{"formula": "rhombohedral TlInNP", "sg": "R3m", "case": "at 1.5 GPa", "xc": "DFT (PBEsol)", "lattice constant a [Å]": 3.817, "lattice constant c [Å]": 19.49, "density [g/cm³]": 7.376, "mean distance to the nearest neighbour [Å]": 2.312, "shortest distance from P to its first shell of neighbours [Å]": 2.497, "longest distance from P to its first shell of neighbours [Å]": 2.544}
{"formula": "rhombohedral ordered Hf0.75Zr0.25Mo2", "sg": "R3m", "xc": "optB86b-vdW", "density of states within about 0.4 eV of the Fermi level [states/eV per atom]": 0.601}
{"formula": "ZrSnSe4", "case": "nanosheet, +1.5% biaxial strain in its plane", "xc": "revPBE", "work function [eV]": 5.95}
{"formula": "fluorite-type PtSn2", "case": "-2.4% biaxial strain in the (001) plane, other dimensions held", "xc": "DFT (PBEsol)", "mean distance to the nearest neighbour [Å]": 2.749, "shortest distance from Sn to its first shell of neighbours [Å]": 2.749, "longest distance from Sn to its first shell of neighbours [Å]": 2.749}
{"formula": "tetragonal SrPbSn2O6", "sg": "I4mm", "xc": "optB88-vdW", "mean electron effective mass [m_e]": 0.19}
{"formula": "hexagonal PdNi", "sg": "P-6m2", "case": "+1.5% biaxial strain in the (10-10) plane", "xc": "DFT (PBEsol)", "volume [Å³/atom]": 13.0}
{"formula": "orthorhombic ordered Hf0.5Zr0.5SiS4", "sg": "Pmm2", "case": "at 7.5 GPa", "xc": "DFT (PBEsol)", "theoretical band gap [eV]": 0.00}
{"formula": "GeSiO4", "sg": "Fmmm", "case": "at 12 GPa", "xc": "DFT-LDA", "mean electron effective mass [m_e]": 0.60}
{"formula": "monoclinic ordered NiSi0.25Ge0.75", "sg": "Pm", "case": "at 3 GPa", "xc": "DFT (PBEsol)", "lattice constant a [Å]": 5.223, "lattice constant b [Å]": 3.424, "lattice constant c [Å]": 5.629, "density [g/cm³]": 7.930, "mean distance to the nearest neighbour [Å]": 2.300, "shortest distance from Ni to its first shell of neighbours [Å]": 2.253}
{"formula": "Sr2AlTaO6", "sg": "P4/mmm", "xc": "MACE-MPA-0 (machine-learned potential)", "shear modulus (Hill average) [GPa]": 100.6, "Young's modulus (Hill average) [GPa]": 249.7, "elastic constant C11 [GPa]": 330.0, "elastic constant C12 [GPa]": 94.85, "elastic constant C13 [GPa]": 95.98, "elastic constant C33 [GPa]": 233.7}
{"formula": "Co4GeSi3", "sg": "R3", "case": "+3% biaxial strain in the (0001) plane", "xc": "GFN1-xTB (tight binding)", "energy relative to the unstrained cell [meV/atom]": 15.36, "mean in-plane stress, positive in tension [GPa]": 6.515}
{"formula": "rhombohedral La2ScAlO6", "sg": "R-3", "case": "-1.6% biaxial strain in the (0001) plane", "xc": "DFT (PBEsol)", "remark": "doubtful", "hole mass (harmonic mean over directions) [m_e]": 1.688}
{"formula": "rhombohedral ordered PbS0.5Se0.5", "sg": "R-3m", "xc": "DFT (PBEsol)", "formation energy [eV/atom]": -0.54}
{"formula": "tetragonal Y2O2Te", "sg": "I4/mmm", "xc": "GW (G0W0@PBEsol)", "theoretical band gap [eV]": 2.04}
{"formula": "orthorhombic Au2S3", "sg": "Fdd2", "xc": "DFT (PBE)", "remark": "doubtful: it includes the strain energy of another functional's geometry", "formation energy [eV/atom]": 0.07}
{"formula": "triclinic Tl2AuCoF6", "sg": "P-1", "xc": "r2SCAN meta-GGA", "net magnetic moment [μB/atom]": 0.00}
{"formula": "rhombohedral BaSnPCl", "sg": "R3m", "xc": "DFT (PBEsol)", "volume [Å³/atom]": 30.9}
{"formula": "monoclinic Cu3PS4", "sg": "Pm", "case": "+1.6% biaxial strain in the (001) plane", "xc": "PET-OMAD-S (machine-learned potential)", "volume [Å³/atom]": 17.3, "experiment": "unstrained Cu3PS4 (Pmn21): volume 17.52 Å³/atom (diffraction)"}
{"formula": "Ba2CuTe3", "sg": "P-6", "xc": "PBE+D3(BJ)", "density of states at the Fermi level [states/eV per atom]": 1.468}
{"formula": "orthorhombic PdNiPt2O6", "sg": "Cmmm", "xc": "PBE+U", "net magnetic moment [μB/atom]": 0.00}
{"formula": "CaSrTi2O6", "sg": "P4mm", "xc": "DFT (PBEsol)", "volume [Å³/atom]": 11.7}
{"formula": "rhombohedral RbSbF6", "sg": "R-3", "xc": "DFT (PBEsol)", "volume [Å³/atom]": 16.9}
{"formula": "Tl2As2SnS6", "sg": "P-3", "xc": "DFT (PBE)", "theoretical smallest direct gap [eV]": 1.132, "experiment": "optical gap 1.68 eV (at an unstated temperature, by diffuse reflectance)"}
{"formula": "trigonal Zr4Sn2CN", "sg": "P-3m1", "xc": "DFT (PBE)", "density of states within about 0.2 eV of the Fermi level [states/eV per atom]": 0.406}
{"formula": "monoclinic La2MnSnO6", "sg": "C2/m", "xc": "AM05", "remark": "doubtful: it includes the strain energy of another functional's geometry", "formation energy [eV/atom]": -2.51}
{"formula": "AlIn4GaTe3Se3", "case": "nanosheet, -0.75% biaxial strain in its plane", "xc": "HSE06@PBE", "theoretical band gap [eV]": 2.33}
{"formula": "SiC", "sg": "P3m1", "xc": "MACE-MPA-0 (machine-learned potential)", "remark": "doubtful: it relaxed to a cell whose proportions differ from the given one's by over 8%", "volume [Å³/atom]": 10.3, "experiment": "SiC (27-layer polytype, R3m): volume 10.34 Å³/atom (diffraction)"}
{"formula": "WC-type NbN", "sg": "P-6m2", "case": "at 6 GPa", "xc": "DFT (PBE)", "theoretical band gap [eV]": 0.00, "experiment": "NbN (δ, cubic, Fm-3m) at ambient pressure: band gap 0 eV (a metal, no gap)"}
{"formula": "cubic Mn", "sg": "Fm-3m", "xc": "rev-vdW-DF2", "elastic constant C44 [GPa]": 173.2, "Poisson's ratio (Hill average)": 0.308, "longitudinal speed of sound in a polycrystal [km/s]": 7.301, "transverse speed of sound in a polycrystal [km/s]": 3.845, "elastic Debye temperature [K]": 581.0, "experiment": "Mn (I-43m): longitudinal speed of sound 5.56 km/s (298 K); Mn (complex cubic, I-43m): transverse speed of sound 3332 m/s (polycrystal); Mn (cubic (complex), I-43m): Debye temperature 410 K (calorimetric); Mn (α, complex cubic, I-43m): Poisson's ratio 0.24"}
{"formula": "hexagonal Ru2CoNi", "sg": "P-6m2", "xc": "PET-OMat-S (machine-learned potential)", "formation energy [eV/atom]": 0.15}
{"formula": "hexagonal TaN", "sg": "P-62m", "xc": "PW91", "density of states within about 0.2 eV of the Fermi level [states/eV per atom]": 0.100}
{"formula": "tetragonal ordered Cd0.5Zn0.5Se", "sg": "P-4m2", "xc": "r2SCAN meta-GGA", "bulk modulus [GPa]": 58}